First-principles data

Q: What does PBEsol give for the neutral Al_Sb defect (site 8 of 8) in In3Al5Sb8 (Pm) (32-atom simulation cell, with respect to the elemental phases) (remark: doubtful)?
A: The formation enthalpy is 1.5 eV.

Q: What does HSE06@PBE give for Ca2ZnN2 (I4/mmm)?
A: The calculated maximum gap around the Fermi energy is 1.824 eV and the calculated ε(lowest unoccupied) − ε(highest occupied) is 1.824 eV.
Experimentally, it has a band gap of 1.6 eV (crystalline Ca2ZnN2, powder).

Task: estimate the PET-OMat-S (machine-learned potential) result for the In_Sn defect in Sn3PbSe4 (Pm-3m) (1 of 12 replaced).
Answer: substitutional energy 0.0 eV

Task: estimate the HSEsol result for the neutral V_Cd defect in a sheet of cadmium chloride (36-site supercell).
Answer: electron affinity 8.6 eV